crystal & symmetry & system & functional & theoretical bandgap energy [eV] & experiment \\
\hline
zinc-blende MgSe & F-43m & +3% biaxial strain in the (110) plane, other dimensions held & r²SCAN & 3.0 & unstrained MgSe (zincblende, F-43m): band gap 4.0 eV \\
TaRhNi$_2$ & P4/mmm & - & LDA (VWN) & 0.0 & - \\
Zn2SSe & P3m1 & +0.5% biaxial strain in the (0001) plane & r²SCAN & 2.1 & - \\
caesium iodate (CsIO$_3$) & R3m & - & HSE06 & 4.3 & band gap 4.2 eV (powder) \\
CaAu$_4$ZnIn & I$\bar{4}$m2 & - & GGA-PBEsol & 0.0 & - \\
Ti2Cr & Cmcm & -0.5% biaxial strain in the (001) plane & HSE06 & 0.0 & - \\
NaMnSe$_2$ & I$\bar{4}$m2 & - & LDA & 0.0 & - \\
barium triselenide (BaSe$_3$) & C2/m & - & GGA-PBEsol & 0.0 & BaSe3 (P-421m): band gap 1.6 eV (powder, optical absorption edge) \\
Na$_3$HF$_2$ & P$\bar{3}$m1 & - & TPSSh & 4.8 & - \\
PbWO$_5$ & Cm & on the lattice of SnWO5 & r2SCAN+rVV10 & 1.5 & - \\
Si2CGe & P63mc & -0.75% biaxial strain in the (0001) plane & HSE06 & 0.0 & - \\
LaSO & Cmce & - & HSE06 & 2.5 & band gap 2.56 eV (powder, diffuse reflectance) \\
B$_2$AsP & Pmc2$_1$ & - & WC & 0.7 & - \\
AgHg2InTe4 & I-42m & - & HSE06 & 0.4 & - \\
Zn$_8$SeTe$_7$ & P3m1 & -1% biaxial strain in the (10-10) plane & GGA-PBEsol & 0.7 & - \\
C40 vanadium disilicide & - & - & GGA-PBEsol & 0.0 & band gap 0 eV (a metal, no gap) \\